Simulation summary

GGA-PBE run on ScTa2B6 [P6/mmm] finished: density = 9.26 g/cm³, energy above competing phases = -97 meV/atom, cohesive energy = 7.24 eV/atom, states at Fermi level = 0.21 per eV per atom
HSEsol run on NaSrBi [P-62m] finished: net moment = 0.00 μB/atom
r²SCAN run on CaWO4 [P2/c] finished: net moment = 0.00 μB/atom
constrained RPA (on PBEsol's bands without spin) run on SnV2O5 [Pmmn] finished: repulsion U in the frontier d bands by constrained RPA = 1.8 eV, ratio U/W of the frontier d bands by constrained RPA = 1.52, ratio of the cost of moving an electron between two ions to its orbitals' spread by hopping = 1.66
GGA-PBE run on Al2IrLaPt [I4mm] finished: volume = 19.6 Å³/atom
GGA-PBE run on CMo2PrSi2 [P4/mmm] finished: volume = 16.3 Å³/atom; vs measured: volume = 16.01 Å³/atom (295 K, diffraction)
r²SCAN run on NbBe3 [R-3m] finished: energy of formation = -0.26 eV/atom
diffusion Monte Carlo on cohesion (with LDA's fixed nodes) run on 1T-CCl2Sc2 finished: cohesive energy by diffusion Monte Carlo = 5.40 eV per atom
r²SCAN run on GaMnNi [P-62m] finished: energy of formation = -0.28 eV/atom
r²SCAN run on BaMgTiO4 [P63] finished: energy of formation = -3.19 eV/atom
r²SCAN+rVV10 run on KNiTe3 [P63/mmc] finished: energy of formation = -0.39 eV/atom
r²SCAN run on Ce3N4 [R-3m] finished: volume = 15.3 Å³/atom
GGA-PBE run on B3Os2Ta4 [Cmcm] finished: net moment = 0.00 μB/atom
r²SCAN+U run on FeLaMnO6Sr [R3] finished: largest atomic moment = 3.91 μB, magnetisation = 0.80 T, lead of parallel spins over the best other order = 6 meV per magnetic atom
HSE run on Ca2I6Th [P21/m] finished: calculated band gap = 0.69 eV
r²SCAN run on Bi2CdK [I4/mmm] finished: shear modulus = 11 GPa, Young's modulus = 28 GPa
r²SCAN run on AuKS2 [Pbam] finished: shear modulus = 12 GPa, Young's modulus = 32 GPa
r²SCAN run on Na2CdCl4 [Imma] finished: volume = 26.1 Å³/atom
r²SCAN run on BaB4O7 (barium tetraborate) [Pmn21] finished: net moment = 0.00 μB/atom
G₀W₀@r²SCAN, before the exciton run on LaNb3O6 [P-62m] finished: calculated band gap by G0W0, before the exciton = 1.95 eV
r²SCAN+rVV10 run on KSe3Ta [Pnma] finished: calculated band gap = 0.00 eV
r²SCAN run on CrN3U2 [Immm], nonmagnetic calculation finished: calculated band gap = 0.00 eV
r²SCAN run on Bi2CaCd [I4/mmm] finished: volume = 29.5 Å³/atom
r²SCAN+rVV10 run on CsSe6Ta [C2] finished: density = 5.29 g/cm³, cohesive energy = 3.85 eV/atom